DFT results

Ag3PS4 in Pmn21
functional: DFT-LDA
V/N: 20 Å3/atom
measured: volume 21.32 Å³/atom (diffraction)

1T-TaSe2 in P-3m1, -0.8% uniaxial strain along [11-20]
functional: rev-vdW-DF2
V/N: 22 Å3/atom
measured: unstrained TaSe2 (P63/mmc): volume 21.58 Å³/atom (diffraction)

GaAlAsSb in P3m1, trigonal, at 6 GPa
functional: MS2
V/N: 24 Å3/atom

Hf3Se2 in I4/mmm, tetragonal
functional: DFT-LDA
V/N: 20 Å3/atom

AlCo2Ga in Fm-3m, cubic
functional: DFT (PBEsol)
V/N: 11 Å3/atom

MgTi2Pt2 in Immm, orthorhombic
functional: DFT (PBEsol)
V/N: 17 Å3/atom

NaHgPS4 in I-4, tetragonal
functional: DFT (PBEsol)
V/N: 26 Å3/atom

SrPtGa3 in I4mm, tetragonal, at 5 GPa
functional: rev-vdW-DF2
V/N: 20 Å3/atom

CdGa4P4Se in R3m, +0.5% uniaxial strain along [0001]
functional: r2SCAN meta-GGA
V/N: 22 Å3/atom

CeOHI in R-3m
functional: HSE06+D3(BJ)
V/N: 17 Å3/atom

BaY in Cmmm, orthorhombic
functional: DFT (PBEsol)
V/N: 40 Å3/atom

NaBC in P63/mmc
functional: WC
V/N: 9 Å3/atom

AgCuCdGeS4 in I-4, tetragonal
functional: DFT-LDA
V/N: 20 Å3/atom

MgZr3N in Pmmm, at 8 GPa
functional: HSE06 hybrid DFT
V/N: 18 Å3/atom

Sc2AsS in R-3m, rhombohedral
functional: MACE-MPA-0 (machine-learned potential)
V/N: 19 Å3/atom

MgLa3N in Pm-3m, cubic
functional: r2SCAN meta-GGA
V/N: 28 Å3/atom

ScPt2In in Fm-3m, cubic
functional: DFT (PBEsol)
V/N: 17 Å3/atom

LuCuSnS3 in P21/m, monoclinic
functional: DFT (PBEsol)
V/N: 20 Å3/atom

Ni2GeSb in P-6m2, hexagonal
functional: r2SCAN meta-GGA
V/N: 15 Å3/atom

VTaP2 in Imm2, orthorhombic
functional: r2SCAN+D3(BJ)-ATM
V/N: 14 Å3/atom

monoclinic Y2O3 in C2/m
functional: PET-OMat-S (machine-learned potential)
V/N: 14 Å3/atom
measured: Y2O3 (Ia-3): volume 14.91 Å³/atom (diffraction)

Cu3Au-type NbIr3, biaxial ε_∥ = +0.75%, (001) plane
functional: SCAN
V/N: 14 Å3/atom
measured: unstrained NbIr3 (Pm-3m): volume 14.72 Å³/atom (diffraction)

CsK3H4O4 in P1
functional: DFT (PBEsol)
V/N: 15 Å3/atom

BaCaZn in P4/nmm
functional: DFT (PBEsol)
V/N: 34 Å3/atom